Calculated properties

Compound; Symmetry; System; Theory; Remark; Result; experiment
Ru2Pb3; P-4c2; on the lattice of Ru2Sn3; PBEsol; -; "mean distance to the nearest neighbour 2.579 Å; mean distance from the Pb site to its first shell of neighbours 2.644 Å"; -
trigonal MgBrI; P3m1; -; PBE+D3(BJ); -; calculated smallest direct gap 3.243 eV; -
Ba2LaCu3O7; Pmmm; -2% uniaxial strain along [001]; PBE; -; "lattice constant a 3.936 Å; lattice constant b 3.997 Å; lattice constant c 11.69 Å; density 6.469 g/cm³; mean distance to the nearest neighbour 2.132 Å; shortest distance from Cu to its first shell of neighbours 1.864 Å"; Ba2LaCu3O7 (Pmmm): a = 3.897, b = 3.934, c = 11.791 Å (X-ray powder diffraction, on the paper's own axes)
hexagonal Cr4ZnSnC2; P-6m2; -; SevenNet-l3i5 (machine-learned potential); without LO-TO splitting; highest zone-center phonon 659 cm⁻¹; -